First-principles data

Ga1 Mo2 O6 [P4₂/mnm, no. 136] | DFT (PBEsol) | atomic volume: 10.5 Å³ per atom
Au3 Cs3 Sb2 [Cmce, no. 64] | r2SCAN meta-GGA | atomic volume: 40.2 Å³ per atom
Co1 F6 K1 Sr1 [P1̄, no. 2] | r2SCAN+U | atomic volume: 13.8 Å³ per atom
Mn3 N1 Pb1 [Pm3̄m, no. 221] | r2SCAN meta-GGA | atomic volume: 14.6 Å³ per atom
Br3 Cs4 I1 [Pm3̄m, no. 221] | DFT (PBE) | atomic volume: 53.3 Å³ per atom
Ag2 K3 O4 [C2/m, no. 12] | r2SCAN meta-GGA | atomic volume: 19.7 Å³ per atom
AuCu3-type YTl₃ | r2SCAN meta-GGA | atomic volume: 26.5 Å³ per atom; vs measured: volume 25.63 Å³/atom (diffraction)
Co1 Mo1 Pd6 [P6₃/mmc, no. 194] | r2SCAN meta-GGA | atomic volume: 14.6 Å³ per atom
Cs3 Ir1 O2 [P4₂/mnm, no. 136] | r2SCAN meta-GGA | atomic volume: 29.3 Å³ per atom
chalcopyrite LiInTe₂ | HSE06 hybrid DFT | atomic volume: 33.2 Å³ per atom
vacancy-ordered double perovskite Cs₂MoCl₆ [Fm3̄m, no. 225] | DFT (PBE) | atomic volume: 33.0 Å³ per atom; vs measured: volume 29.58 Å³/atom (293 K, diffraction)
Hf2Ta2O9 [P-1] | r2SCAN meta-GGA | atomic volume: 10.2 Å³ per atom
Co1 Ga2 Mn5 [P4̄m2, no. 115] | r2SCAN meta-GGA | atomic volume: 13.6 Å³ per atom
RbCrF6 [R-3] | r2SCAN+U | atomic volume: 14.9 Å³ per atom
Al1 N4 Na1 Si2 [Pc, no. 7] | r2SCAN meta-GGA | atomic volume: 10.4 Å³ per atom
Mn5Co3Si2 [I41md] | r2SCAN+rVV10 | atomic volume: 11.9 Å³ per atom
beta-Tl3VO4 [Imm2] | DFT (PBE) | atomic volume: 21.3 Å³ per atom
Cr1 O6 Rh2 V1 [R3, no. 146] | r2SCAN+U | atomic volume: 10.2 Å³ per atom
Ba1 Cl3 V1 [P2₁/m, no. 11] | r2SCAN+U+rVV10 | atomic volume: 25.2 Å³ per atom
C5 Sc1 Ta1 Ti3 [R3m, no. 160] | r2SCAN meta-GGA | atomic volume: 10.8 Å³ per atom
B1 Ba2 Sb1 Se5 [C2/m, no. 12] | r2SCAN+rVV10 | atomic volume: 31.0 Å³ per atom
orthorhombic FeS₂, spin-unpolarized | r2SCAN meta-GGA | atomic volume: 13.5 Å³ per atom; vs measured: FeS2 (Pnnm): volume 13.61 Å³/atom (diffraction)
Al3 Mn1 [Pm3̄m, no. 221] | r2SCAN meta-GGA | atomic volume: 14.8 Å³ per atom
In1 Pt4 Sm1 [F4̄3m, no. 216] | r2SCAN meta-GGA | atomic volume: 18.5 Å³ per atom